Crystal	Case	Theory	Néel point from a spin-model fit to magnetic orders [K]	expt.
fergusonite GdNbO4	transition: Néel	r2SCAN fit to orders, Monte Carlo	2.0	Néel temperature = 1.67 K